Simulation summary

1. LiCuP2O6 (No. 15): DFT (r2SCAN) net magnetization 0.00 μ_B/atom
2. LiV2O5 (No. 8): r²SCAN+U V/N 12.1 Å^3/atom; vs expt.: LiV2O5 (Cmcm): volume = 12.53 Å³/atom (diffraction)
3. FeCrBr4 (Fdd2): r²SCAN+U+rVV10 enthalpy of formation -0.86 eV/atom
4. Tl2NbOF5 (No. 107): r²SCAN+rVV10 net magnetization 0.00 μ_B/atom
5. LaCmO3 (No. 156): DFT (r2SCAN) enthalpy of formation -3.59 eV/atom
6. Mn2Pd5Ge (No. 123): DFT (PBE) mass density 9.82 g cm⁻³, energy relative to competing phases 42 meV atom⁻¹, atomisation energy per atom 4.09 eV/atom, DOS at the Fermi level 0.26 per eV per atom
7. Cs2AgCl3 (No. 194): r²SCAN+rVV10 net magnetization 0.00 μ_B/atom
8. KAsSeS (No. 8): hybrid DFT (HSE06) theoretical electronic band gap 0.83 eV
9. NaCa2Ta3O10 (No. 119): r²SCAN+rVV10 enthalpy of formation -3.16 eV/atom
10. NiMnSe3 (No. 14): r²SCAN+rVV10 max. atomic moment 4.35 μ_B, saturation magnetic polarisation Js 0.00 T, ferromagnetic stabilization energy relative to the lowest competing magnetic order -24.8 meV per magnetic atom
11. VReBr6 (No. 157): r²SCAN+U+rVV10 max. atomic moment 2.31 μ_B, saturation magnetic polarisation Js 0.00 T, ferromagnetic stabilization energy relative to the lowest competing magnetic order -138.7 meV per magnetic atom
12. Li2Ba2Ca (No. 139): DFT (r2SCAN) max. atomic moment 0.09 μ_B, saturation magnetic polarisation Js 0.03 T, absolute DOS spin polarization at EF 12 %, ferromagnetic stabilization energy relative to the lowest competing magnetic order 3 meV per magnetic atom
13. CsCl-type RbBr (Pm-3m): HSEsol enthalpy of formation -1.86 eV/atom; vs expt.: RbBr (cubic, Fm-3m): formation enthalpy = -394.6 kJ/mol (298 K)
14. Ag2Ba2CoO2Se2 (No. 139): DFT (r2SCAN) V/N 20.1 Å^3/atom; vs expt.: volume = 19.85 Å³/atom (298 K, diffraction)
15. Ba4Mg2O3N2 (No. 164): DFT (r2SCAN) enthalpy of formation -1.83 eV/atom
16. RbLi2YF6 (P21): DFT (r2SCAN) enthalpy of formation -3.60 eV/atom
17. CrGa (Fd-3m): HSE06+D3 V/N 14.7 Å^3/atom; vs expt.: CrGa (R-3m): volume = 13.78 Å³/atom (diffraction)
18. LaTeBr (No. 62): r²SCAN+D4 reaction energy for loss of bromine as a solid 2.55 eV per Br atom, relative mass loss Δm/m0 for the first Br removal step 23.1 %
19. Li2BeGe (No. 194): DFT (r2SCAN) mass density 2.79 g cm⁻³, energy relative to competing phases -20 meV atom⁻¹, atomisation energy per atom 3.01 eV/atom, DOS at the Fermi level 0.08 per eV per atom
20. Rb2HfOF4 (No. 123): DFT (r2SCAN) electronic part of the relative permittivity at the r²SCAN level 2.20
21. RbSr2Nb3O10 (P4/mmm): DFT (r2SCAN) net magnetization 0.00 μ_B/atom
22. calcium metatantalate (No. 59): DFT (r2SCAN) V/N 11.6 Å^3/atom; vs expt.: CaTa2O6 (Pnma): volume = 12.41 Å³/atom (diffraction)
23. 1T-platinum diselenide (No. 164): r²SCAN+D4 work function difference ΔΦ between the two faces of a free-standing layer 0.00 eV
24. K3P7S19 (No. 1): DD-r²SCANH difference between the lowest direct and fundamental band gaps (E_dir − Eg) in DD-r2SCANH 0.06 eV
25. RhNbO4 (No. 65): hybrid DFT (HSE06) theoretical direct gap Eg^dir 0.77 eV
26. RbNiO2 (No. 12): r²SCAN+U V/N 12.9 Å^3/atom
27. MgBeTe2 (I-42d): r²SCAN+rVV10 enthalpy of formation -0.71 eV/atom
28. β-cesium chloride: r²SCAN+rVV10 V/N 41.5 Å^3/atom; vs expt.: volume = 43.24 Å³/atom (diffraction)
29. tetragonal bismuth chloride oxide: r²SCAN+rVV10 mass density 7.76 g cm⁻³, energy relative to competing phases -121 meV atom⁻¹, atomisation energy per atom 3.74 eV/atom; vs expt.: density = 7.7 g/cm³ (bismoclite, calculated from X-ray cell)
30. KPdAlCl6 (No. 11): r²SCAN+rVV10 enthalpy of formation -1.57 eV/atom
31. CaLa2TiO6 (No. 14): DD-r²SCANH with spin-orbit coupling difference between the lowest direct and fundamental band gaps (E_dir − Eg) in DD-r2SCANH 0.05 eV
32. Lu2Rh5B2 (No. 55): DFT (PBE) enthalpy of formation -0.75 eV/atom